| Compound | Symmetry | measured | Method | Remark | Formation energy [eV per atom] |
|---|---|---|---|---|---|
| trigonal Sc2InGaSe6 | P-3m1 | - | PW91 | doubtful: it includes the strain energy of another functional's geometry | -0.92 |
| cubic HfSiO4 | F-43m | HfSiO4 (I41/amd): formation enthalpy -2050 kJ/mol (powder, 298 K, drop solution calorimetry) | SCAN | doubtful: it includes the strain energy of another functional's geometry | -3.32 |